* Heusler Co2FeGe [Fm-3m]: r2SCAN spin moment of Co 1.54 μB, spin moment of Fe 3.12 μB; vs experiment: ordered moment = 2.56 μB (for Fe, 5 K, powder neutron diffraction)
* cubic nickel oxide NiO [Fm-3m]: PBE TO phonon at Γ 330 cm⁻¹; vs experiment: zone-centre TO phonon = 387 cm⁻¹ (298 K, neutron scattering)
* orthorhombic CaCl2 [Pnnm]: optB88-vdW volume 27.5 Å³/atom; vs experiment: volume = 28.09 Å³/atom (diffraction)
* zinc-blende InP, on the r2SCAN+rVV10 structure: r2SCAN electronic permittivity 9.62; vs experiment: electronic permittivity = 9.52 (cubic)
* rhombohedral sodium indium oxide NaInO2 [R-3m]: vdW-DF2 lattice constant a 3.339 Å, lattice constant c 16.621 Å; vs experiment: a = 3.235, c = 16.35 Å (CsCl2I type)
* Ba2GdNbO6 [I4/m]: PBEsol energy of formation -3.15 eV/atom
* perovskite TbMnO3: revTPSS energy of formation -2.72 eV/atom
* K2Ca(CO3)2 [R-3m]: rev-vdW-DF2 elastic constant C33 53.2 GPa, elastic constant C44 12.6 GPa, elastic constant C66 42.8 GPa
* Heusler LiPd2Ge: AM05 volume 13.4 Å³/atom
* thenardite-type Ag2SO4: r2SCAN energy of formation -0.96 eV/atom; vs experiment: formation enthalpy = -170.5 kcal/mol (II, 298 K)
* orthorhombic calcium gallium oxide CaGa2O4 [Pna21]: BLYP (remark: of the electrons alone, at long wavelengths) refractive index 1.86, birefringence 0.0475; vs experiment: CaGa2O4 (phase not stated): refractive index = 1.751 (at 589 nm, least principal value)
* C15 CaAl2 [Fd-3m]: optB86b-vdW elastic constant C33 117 GPa, elastic constant C44 41.8 GPa, elastic constant C66 41.8 GPa